DFT results

| Compound | Symmetry | Case | measured | Functional | Remark | Result |
|---|---|---|---|---|---|---|
| CrMoN₂ | P4/mmm | pressure: 3 GPa | - | DFT-r2SCAN | doubtful | magnetic moment per atom 0.3 μ_B/atom |
| ZrGe₂O₆ | P3̄1m | - | - | rigid-ion Morse (force field) | - | elastic stiffness coefficient c44 175.7 GPa; polycrystalline Poisson's ratio ν (Hill average) 0.262; aggregate compressional wave velocity V_P 8.914 km s⁻¹; isotropic aggregate V_S 5.062 km s⁻¹; Debye temperature from elastic constants 766.5 K |
| Sr₂OsBiO₆ | R3̄ | - | - | DFT-PBEsol | - | volume 14 Å3/atom |
| Na2SnS2Te | Imm2 | - | - | PET-OMat-S (machine-learned potential) | without LO-TO splitting | top zone-centre optical mode 359 1/cm |
| Ca₃PSb | Pmmn | lattice fixed to that of Sr₃PSb | - | DFT-HSE06 | - | computed min. direct gap 1.440 eV; median of the energy distribution of optical transitions 3.685 eV |
| Y₃MnAl₃Si₂ | P6̄2m | - | - | DFT-PBEsol | - | E_form -0.6 eV per atom |
| C₃H₅NTe₂ | P1̄ | pressure: 2 GPa | - | GW (G0W0 from HSE06) | - | computed bandgap energy 3.5 eV |
| CdSbO₂F | P2₁/m | [010] axis strained by +2%, remaining dimensions unchanged | - | r2SCAN+D3(BJ) | - | computed bandgap energy 2.5 eV |
| GaAl2As3 | P3m1 | +2.4% biaxial strain in the (0001) plane | - | DFT-HSE06 | - | computed bandgap energy 1.6 eV |
| In₂Al₄As₅Sb | P3m1 | - | - | M06-SX | - | computed min. direct gap 1.214 eV |
| TaNbAgCo₃ | R3m | - | - | DFT-PBEsol | - | volume 13 Å3/atom |
| Ag₂POF₅ | Imm2 | - | - | SOGGA | - | volume 16 Å3/atom |
| VRu8 | I4/mmm | - | - | DFT-PBEsol | - | lowest zone-centre optic mode frequency (negative when imaginary) 124.0 1/cm |
| Cl | Pbca | at 6 GPa | - | rVV10 | doubtful: it relaxed to a cell whose proportions differ from the given one's by over 8% | m_h* (harmonic average over directions) 1.413 m_0 |
| NpSi | P2₁/m | (100)-plane biaxial strain: +4.5% | - | PBEsol+SOC | - | magnetic moment per atom 0.0 μ_B/atom |
| Cr₃PtAu₄ | P2/m | uniaxial strain ε = +2.4% along [100] | - | DFT-r2SCAN | - | volume 16 Å3/atom |
| rock-salt rubidium fluoride | - | - | volume = 22.43 Å³/atom (diffraction) | DFT-PBEsol | - | volume 22 Å3/atom |
| NbGeO₄ | Cmmm | (001)-plane biaxial strain: +1% | - | DFT-PBEsol | - | DOS within ~0.2 eV of E_F 0.265 states/eV per atom; total energy per atom referenced to zero strain 2.652 meV per atom; avg. in-plane stress (+ = tension) 4.288 GPa |
| MgZnMo₂As₄ | P3̄m1 | - | - | AM05 | - | volume 18 Å3/atom |
| Pd₂Pt₆In | Imm2 | (100)-plane biaxial strain: +0.75% | - | DFT-PBEsol | - | volume 15 Å3/atom |
| MgNi₂Al | P4/mmm | - | - | DFT (LDA) | - | Debye temperature from elastic constants 473.8 K |
| krypton (Kr) | P6₃/mmc | - | - | DFT (LDA) | - | volume 38 Å3/atom |
| Ru₇Si₂O₁₂ | C2/c | lattice fixed to that of Fe₇Si₂O₁₂ | - | DFT-PBEsol | - | DOS within ~0.4 eV of E_F 0.739 states/eV per atom; spin polarization near the Fermi level -2.23 %; highest spin magnetic moment among all atomic sites 0.179 Bohr magnetons |
| ZrSi3CGe3 | P3m1 | - | - | DFT-r2SCAN | - | density ρ 4.245 g cm⁻³; average nearest-neighbour interatomic distance 2.234 angstrom; lattice constant a 3.843 angstrom; c-axis lattice parameter 12.40 angstrom; Zr-site bond length averaged over the 3 nearest neighbours 2.242 angstrom |